DFT (r2SCAN) predicts that IrCuAu intermetallic in P4/nmm has a shear modulus of 61.7 GPa, a Young's modulus of 168 GPa, a Poisson ratio of 0.36, a density of 17.3 g/cm³, a hydrostatic bulk modulus of 194 GPa and a universal anisotropy index of 0.87.
r2SCAN+U gives NiRhF6 (nickel rhodium fluoride) in R-3 a shear modulus of 34.2 GPa, a Young's modulus of 81.8 GPa, a Poisson ratio of 0.20, a density of 4.81 g/cm³, a hydrostatic bulk modulus of 41.6 GPa and a universal anisotropy index of 2.5.
DFT (r2SCAN) gives Mn16SiC4 in C2/m a shear modulus of 86.2 GPa, a Young's modulus of 205 GPa, a Poisson ratio of 0.19, a density of 6.66 g/cm³, a hydrostatic bulk modulus of 107 GPa and a universal anisotropy index of 0.33.
DFT (r2SCAN) predicts that Zn2Sn2As3N in C2 has a shear modulus of 39.7 GPa, a Young's modulus of 101 GPa, a Poisson ratio of 0.28, a density of 5.81 g/cm³, a hydrostatic bulk modulus of 75.4 GPa and a universal anisotropy index of 0.63.
r2SCAN+rVV10 gives LaHBr2 in P6_3/mmc a shear modulus of 16.0 GPa, a Young's modulus of 39.8 GPa, a Poisson ratio of 0.24, a density of 4.91 g/cm³, a hydrostatic bulk modulus of 21.2 GPa and a universal anisotropy index of 3.5.
r2SCAN+rVV10 gives Nb4P2S21 in C2 a shear modulus of 9.3 GPa, a Young's modulus of 24.2 GPa, a Poisson ratio of 0.30, a density of 2.95 g/cm³, a hydrostatic bulk modulus of 17.0 GPa and a universal anisotropy index of 13.
r2SCAN+U predicts that Ba2Mn(AsO4)2 in P2_1/c has a shear modulus of 24.4 GPa, a Young's modulus of 64.6 GPa, a Poisson ratio of 0.32, a density of 4.78 g/cm³, a hydrostatic bulk modulus of 60.6 GPa and a universal anisotropy index of 0.57.
DFT (r2SCAN) gives Ca2Ni4GaP3 (calcium nickel gallium phosphide) in P-4m2 a shear modulus of 58.9 GPa, a Young's modulus of 153 GPa, a Poisson ratio of 0.30, a density of 5.45 g/cm³, a hydrostatic bulk modulus of 125 GPa and a universal anisotropy index of 0.35.
r2SCAN+rVV10 predicts that Ba3TlBr (barium thallium bromide) in P2_1/m has a shear modulus of 8.5 GPa, a Young's modulus of 21.6 GPa, a Poisson ratio of 0.28, a density of 5.32 g/cm³, a hydrostatic bulk modulus of 15.0 GPa and a universal anisotropy index of 2.4.
DFT (r2SCAN) gives pyrite-type IrO2 a shear modulus of 159 GPa, a Young's modulus of 409 GPa, a Poisson ratio of 0.29, a density of 12.8 g/cm³, a hydrostatic bulk modulus of 322 GPa and a universal anisotropy index of 0.10. Measurements on IrO2 (tetragonal, P42/mnm) find a density of 11.7 g/cm³ (298 K).
DFT (r2SCAN) gives RbCaH3 (rubidium calcium hydride) in Pm-3m a shear modulus of 20.7 GPa, a Young's modulus of 48.9 GPa, a Poisson ratio of 0.18, a density of 2.32 g/cm³, a hydrostatic bulk modulus of 25.8 GPa and a universal anisotropy index of 0.03.
DFT (r2SCAN) predicts that SrZr(PO4)2 in C2/m has a shear modulus of 41.8 GPa, a Young's modulus of 103 GPa, a Poisson ratio of 0.24, a density of 3.65 g/cm³, a hydrostatic bulk modulus of 57.5 GPa and a universal anisotropy index of 1.1.
DFT (r2SCAN) predicts that NaBS2O8 in P2/c has a shear modulus of 16.6 GPa, a Young's modulus of 42.5 GPa, a Poisson ratio of 0.28, a density of 2.46 g/cm³, a hydrostatic bulk modulus of 29.7 GPa and a universal anisotropy index of 2.6.
DFT (r2SCAN) predicts that Cd2Sb2O7 in Fd-3m has a shear modulus of 93.9 GPa, a Young's modulus of 240 GPa, a Poisson ratio of 0.28, a density of 7.06 g/cm³, a hydrostatic bulk modulus of 178 GPa and a universal anisotropy index of 0.01.
DFT (r2SCAN) predicts that TiNb2Ga4 intermetallic in I4/mmm has a shear modulus of 80.0 GPa, a Young's modulus of 201 GPa, a Poisson ratio of 0.26, a density of 7.31 g/cm³, a hydrostatic bulk modulus of 139 GPa and a universal anisotropy index of 0.47.
DFT (r2SCAN) predicts that La3Ni2Cu9 intermetallic in Immm has a shear modulus of 31.5 GPa, a Young's modulus of 84.8 GPa, a Poisson ratio of 0.35, a density of 7.96 g/cm³, a hydrostatic bulk modulus of 90.6 GPa and a universal anisotropy index of 0.20.
r2SCAN+rVV10 predicts that CsCdAsS3 in P2_1/c has a shear modulus of 10.1 GPa, a Young's modulus of 25.6 GPa, a Poisson ratio of 0.27, a density of 3.92 g/cm³, a hydrostatic bulk modulus of 17.5 GPa and a universal anisotropy index of 1.1.
r2SCAN+rVV10 predicts that BaSrMgSb2 (barium strontium magnesium antimonide) in Cmc2_1 has a shear modulus of 21.0 GPa, a Young's modulus of 52.0 GPa, a Poisson ratio of 0.24, a density of 4.63 g/cm³, a hydrostatic bulk modulus of 31.2 GPa and a universal anisotropy index of 1.0.
r2SCAN+rVV10 gives Y6PtTe5 (yttrium platinum telluride) in C2/m a shear modulus of 35.3 GPa, a Young's modulus of 86.6 GPa, a Poisson ratio of 0.23, a density of 6.52 g/cm³, a hydrostatic bulk modulus of 53.1 GPa and a universal anisotropy index of 0.57.
DFT (r2SCAN) predicts that ZrAg5 intermetallic in P4/mmm has a shear modulus of 28.9 GPa, a Young's modulus of 79.2 GPa, a Poisson ratio of 0.37, a density of 9.64 g/cm³, a hydrostatic bulk modulus of 102 GPa and a universal anisotropy index of 1.7.
DFT (r2SCAN) gives Sr2ScNi3As4 (strontium scandium nickel arsenide) in P-4m2 a shear modulus of 44.7 GPa, a Young's modulus of 114 GPa, a Poisson ratio of 0.28, a density of 6.16 g/cm³, a hydrostatic bulk modulus of 84.6 GPa and a universal anisotropy index of 0.15.
r2SCAN+rVV10 predicts that KYCdCl6 (potassium yttrium cadmium chloride) in P-31c has a shear modulus of 7.4 GPa, a Young's modulus of 19.7 GPa, a Poisson ratio of 0.33, a density of 2.83 g/cm³, a hydrostatic bulk modulus of 16.7 GPa and a universal anisotropy index of 2.0.
DFT (r2SCAN) predicts that Y5BSe4 in I4/m has a shear modulus of 52.1 GPa, a Young's modulus of 128 GPa, a Poisson ratio of 0.23, a density of 5.50 g/cm³, a hydrostatic bulk modulus of 78.4 GPa and a universal anisotropy index of 0.56.
DFT (r2SCAN) predicts that Ca2Ga3Al2 in C2/m has a shear modulus of 36.2 GPa, a Young's modulus of 88.6 GPa, a Poisson ratio of 0.22, a density of 3.88 g/cm³, a hydrostatic bulk modulus of 51.8 GPa and a universal anisotropy index of 0.41.
DFT (r2SCAN) predicts that MgRu2Si (magnesium ruthenium silicide) in Fm-3m has a shear modulus of 93.7 GPa, a Young's modulus of 245 GPa, a Poisson ratio of 0.31, a density of 8.03 g/cm³, a hydrostatic bulk modulus of 212 GPa and a universal anisotropy index of 0.00.
r2SCAN+rVV10 gives La6BiS4 (lanthanum bismuth sulfide) in Cmcm a shear modulus of 30.4 GPa, a Young's modulus of 79.8 GPa, a Poisson ratio of 0.31, a density of 6.26 g/cm³, a hydrostatic bulk modulus of 70.7 GPa and a universal anisotropy index of 0.70.
DFT (r2SCAN) predicts that TaFe2 in P63/mmc has a shear modulus of 103 GPa, a Young's modulus of 263 GPa, a Poisson ratio of 0.27, a density of 12 g/cm³, a hydrostatic bulk modulus of 194 GPa and a universal anisotropy index of 0.17. As measured, it has a Young's modulus of 282 GPa (nanoindentation).
DFT (r2SCAN) predicts that La2AgIn8 intermetallic in P4/mmm has a shear modulus of 27.3 GPa, a Young's modulus of 70.3 GPa, a Poisson ratio of 0.29, a density of 7.49 g/cm³, a hydrostatic bulk modulus of 55.6 GPa and a universal anisotropy index of 0.07.
r2SCAN+U gives gillespite-type BaCrSi4O10 a shear modulus of 31.5 GPa, a Young's modulus of 84.9 GPa, a Poisson ratio of 0.35, a density of 3.33 g/cm³, a hydrostatic bulk modulus of 84.2 GPa and a universal anisotropy index of 1.4.
r2SCAN+rVV10 gives C18H12CrF6 in P-1 a shear modulus of 5.8 GPa, a Young's modulus of 15.1 GPa, a Poisson ratio of 0.30, a density of 1.83 g/cm³, a hydrostatic bulk modulus of 12.3 GPa and a universal anisotropy index of 5.1.
DFT (r2SCAN) predicts that Nb6CoAs2 (niobium cobalt arsenide) in P-62m has a shear modulus of 80.3 GPa, a Young's modulus of 212 GPa, a Poisson ratio of 0.32, a density of 8.55 g/cm³, a hydrostatic bulk modulus of 198 GPa and a universal anisotropy index of 0.02.
r2SCAN+rVV10 predicts that NH4Gd(C2O4)2·H2O in P2/c has a shear modulus of 14.3 GPa, a Young's modulus of 37.0 GPa, a Poisson ratio of 0.29, a density of 2.82 g/cm³, a hydrostatic bulk modulus of 29.1 GPa and a universal anisotropy index of 3.4.